Calculated properties

Fe2NiB (space group I-4)
functional: r²SCAN+DMFT at 600 K with a fixed double counting, paramagnetic, from the conductivity under 0.5 eV
plasma energy from the DMFT conductivity integrated up to 0.5 eV: 4.46 eV

LiCaAlN2 (space group P2_1/c)
functional: r²SCAN
ρ: 2.98 g/cc
energy above the convex hull of competing phases: -24 meV/atom
cohesive energy of the solid: 4.59 eV atom⁻¹

Ta2Co (space group I4/mcm), (111) surface, no spin
functional: r²SCAN
WF: 4.30 eV

Ba8Fe8O21 (space group P1)
functional: r²SCAN+U
largest atomic magnetic moment: 3.88 μB
magnetisation μ_0M: 0.00 T
ferromagnetic stabilization energy relative to the lowest competing magnetic order: -152 meV per magnetic atom

K2Zn5As4 (space group Cmcm)
functional: r²SCAN+rVV10
cell volume per atom: 21.1 Å3/atom
lab value: volume 21.57 Å³/atom (173 K, diffraction)

(010) Sc5Ga2O2 surface (space group Imma)
functional: r²SCAN
WF: 3.12 eV

ordered Hf0.5Ti0.5B2 (space group P6/mmm)
functional: r²SCAN
cell volume per atom: 9.2 Å3/atom

(100) ScPt2In2 surface (space group Pmmn)
functional: r²SCAN+rVV10
γ_surf: 1.34 J m-2